Computed values

## ZnSiO3 (Cmme)
HSE06 results
net spin moment: 0.0 μB/atom

## CuGeON (Pmc2_1), no spin
r2SCANh results
theoretical direct band gap: 2.52 eV
crystal density: 5.25 g/cc

## TiRh4Be3(110) (P4/mmm)
r2SCAN results
γ_surf: 2.6 J m-2

## CaZn4 (I4/mmm)
r2SCAN results
theoretical band gap: 0.0 eV

## V3Co (Fm-3m)
r2SCAN results
bulk elastic modulus: 181 GPa

## Mn5Ga2Al (I4/mmm), (116) surface
r2SCAN results
electron work function: 4.3 eV

## Ni6SiS2(001) (I-4m2), no spin
r2SCAN results
electron work function: 4.4 eV

## Ga7AlAs8 (F-43m)
HSE06 results
theoretical band gap: 1.4 eV

## MgCdTeS (P3m1)
HSE06 results
theoretical direct band gap: 1.67 eV
theoretical energy gap including spin-orbit interaction: 1.37 eV

## ilmenite NiTiO3 (R-3)
r2SCAN+U results
surface oxygen vacancy formation energy: 4.93 eV

## NaZn12 (I4/mmm)
r2SCAN results
net spin moment: 0.0 μB/atom

## Ba2P2S6 (P2_1/c)
an optimally tuned hybrid (PBE-based, with a spin-orbit correction) results
theoretical direct–fundamental bandgap difference (optimally tuned hybrid functional): 0.00 eV

## rock-salt SrSe (Fm-3m)
evGW0 from r2SCAN results
evGW0 direct band gap: 4.82 eV
experimental value: smallest direct gap = 4.47 eV (single crystal, optical spectra)

## Bi4As2Se3 (P-3m1)
r2SCAN results
formation enthalpy: -0.2 eV per atom

## V (Im-3m), no spin
r2SCAN results
crystal density: 6.38 g/cc
atomisation energy per atom: 4.67 eV per atom
DOS at E_F: 1.67 per eV per atom
experimental value: V (Im-3m): cohesive energy = 5.3 eV per atom (sublimation energy); V (bcc, Im-3m): density = 6.1 g/cm³

## Hf2MoIn (P4/mmm)
r2SCAN results
crystal density: 11.81 g/cc
energy relative to the most stable decomposition products: -63 meV atom⁻¹
atomisation energy per atom: 5.46 eV per atom
DOS at E_F: 0.51 per eV per atom